Calculated properties

Task: estimate the optB88-vdW result for α-tin monoxide (P4/nmm, No. 129) (+1.5% biaxial strain in the (001) plane, other dimensions held).
Answer: computed smallest direct gap 1.948 eV
As measured, unstrained SnO (P4/nmm) has a smallest direct gap of 2.27 eV.

Task: estimate the PBEsol result for Cd2STe (P3m1, No. 156).
Answer: lattice constant a 4.360 Å, lattice constant c 14.27 Å, density 5.436 g/cm³, mean distance to the nearest neighbour 2.624 Å, shortest distance from Cd to its first shell of neighbours 2.517 Å and longest distance from Cd to its first shell of neighbours 2.825 Å

Task: estimate the LDA result for ottemannite Sn2S3 (Pnma).
Answer: hole mass (harmonic mean over directions) 0.705 m_e

Task: estimate the HSE06@PBE result for W3MoO12 (P4/mmm) (-3% uniaxial strain along [001]).
Answer: computed band gap 1.78 eV

Task: estimate the r²SCAN result for InGa4AlN6 (Cm, No. 8) (remark: without LO-TO splitting).
Answer: highest zone-center phonon frequency 708 cm-1

Q: What does RPBE give for R8 Si (R-3) (remark: doubtful: it includes the strain energy of another functional's geometry)?
A: The energy relative to the lonsdaleite structure is 170.1 meV/atom.

Task: estimate the PBEsol result for Hf3Ge3N8 (Imm2, No. 44).
Answer: lattice constant a 5.956 Å, lattice constant b 6.221 Å, lattice constant c 9.000 Å, density 8.620 g/cm³ and mean distance to the nearest neighbour 1.965 Å

Q: What does PBEsol give for WMoSi4 (P2, No. 3) (remark: without LO-TO splitting)?
A: The highest zone-center phonon frequency is 452 cm-1.

Q: What does r²SCAN give for LiAg3O2 (Ibam)?
A: The computed smallest direct gap is 1.111 eV.

Task: estimate the SevenNet-0 (machine-learned potential) result for KBa4P3O (I4/mcm, No. 140).
Answer: volume 30.3 Å³/atom

Task: estimate the PBEsol result for lithium iodide (LiI) (Fm-3m, No. 225).
Answer: mean electronic relative permittivity 4.345, long-wavelength refractive index (mean over directions) 2.084 and birefringence (extraordinary less ordinary index) 0.000
Experimentally, it has an electronic permittivity of 3.8 and a refractive index of 1.96 (at 470 nm, Eu-activated).

Q: What does PBE give for Ta4FeTe4Se4 (F-43m, No. 216) (remark: not the ground state)?
A: The volume is 25.3 Å³/atom.

Q: What does PBE give for YGa2AlN4 (Pm)?
A: The density is 4.972 g/cm³, the mean distance to the nearest neighbour is 1.961 Å, the lattice constant a is 5.351 Å, the lattice constant b is 3.336 Å, the lattice constant c is 5.827 Å and the β of the conventional cell is 91.06 °.

Q: What does revPBE give for Cs4NBr (P-43m, No. 215)?
A: The lowest optical phonon at the zone centre (negative if imaginary) is 11.91 cm⁻¹.

Q: What does PET-OMAD-S (machine-learned potential) give for zinc germanium nitride (ZnGeN2) (P3m1, No. 156) (+1.6% uniaxial strain along [11-20])?
A: The energy relative to the unstrained cell is 1.943 meV/atom and the uniaxial stress, positive in tension is 3.296 GPa.

Task: estimate the LDA result for AsVSe2Te2 (P2/m, No. 10).
Answer: density of states within about 0.4 eV of the Fermi level 0.482 states/eV per atom and largest spin moment on one atom 0.882 μB

Task: estimate the PBE result for SrMgNi (Pnma, No. 62).
Answer: formation energy -0.06 eV/atom

Task: estimate the PBE result for Pd3HgCd3Sn (Pm, No. 6) (+2% biaxial strain in the (100) plane).
Answer: density of states within about 0.2 eV of the Fermi level 0.337 states/eV per atom and mean in-plane stress, positive in tension 2.815 GPa

Task: estimate the revPBE+D3 result for Cu2NF (P-4m2, No. 115) (at 10 GPa).
Answer: density of states within about 0.2 eV of the Fermi level 0.304 states/eV per atom and mean Fermi velocity 3.504 10⁵ m/s

Q: What does PBEsol give for HfSiC2 (R3m, No. 160)?
A: The lattice constant a is 3.281 Å, the lattice constant c is 16.68 Å, the density is 7.384 g/cm³ and the mean distance to the nearest neighbour is 1.964 Å.

Q: What does PBE give for InGa3Sb4 (P-43m, No. 215) (-1.5% biaxial strain in the (111) plane)?
A: The energy relative to the unstrained cell is 4.760 meV/atom and the mean in-plane stress, positive in tension is -1.528 GPa.

Task: estimate the LAK result for a two-dimensional crystal of tungsten disulfide (WS2).
Answer: lowest optical phonon at the zone centre (negative if imaginary) 293.1 cm⁻¹

Task: estimate the WC result for Ta2NbSi6 (C222) (remark: doubtful: the average over energy may be far from the value at the Fermi level itself, and can even change the other way).
Answer: density of states within about 0.2 eV of the Fermi level 0.372 states/eV per atom

Task: estimate the RPBE result for Ti3PtSi4 (Pm, No. 6) (-4.5% uniaxial strain along [001], other dimensions held).
Answer: density of states within about 0.2 eV of the Fermi level 0.609 states/eV per atom

Task: estimate the r²SCAN result for hafnium nitride (HfN) (P6_3/mmc, No. 194).
Answer: density of states within about 0.2 eV of the Fermi level 0.248 states/eV per atom

Task: estimate the PBEsol result for BaMnAu2 (P4/mmm, No. 123) (-1% biaxial strain in the (110) plane).
Answer: net magnetic moment 1.05 μB/atom

Q: What does PBEsol give for TaNbP2 (Imm2, No. 44) (-0.5% uniaxial strain along [100])?
A: The energy relative to the unstrained cell is 0.331 meV/atom and the uniaxial stress, positive in tension is -1.339 GPa.

Task: estimate the rev-vdW-DF2 result for Sr2NbTiO6 (P4/mmm, No. 123) (+1.5% biaxial strain in the (110) plane) (remark: doubtful: the k-mesh, or the interpolation on it, may be too coarse).
Answer: density of states within about 0.2 eV of the Fermi level 0.194 states/eV per atom

Q: What does PBE give for MnP-type nickel germanide (-2.25% uniaxial strain along [100])?
A: The volume is 13.6 Å³/atom.
In experiments on unstrained NiGe (Pnma), the volume is 13.40 Å³/atom (diffraction).

Q: What does SevenNet-0 (machine-learned potential) give for BaPbSn2O6 (Pmm2, No. 25)?
A: The formation energy is -1.82 eV/atom.

Task: estimate the RPBE result for BaZrNi8Sn2 (Cmmm, No. 65).
Answer: density of states within about 0.4 eV of the Fermi level 0.935 states/eV per atom

Task: estimate the LDA result for LiCl (P63mc) (+1.5% shear strain between [0001] and [11-20]) (remark: without LO-TO splitting).
Answer: highest zone-center phonon frequency 378 cm-1
In the lab, LiCl (Fm-3m) shows a highest zone-centre phonon of 201 cm⁻¹ (film, far-infrared transmission).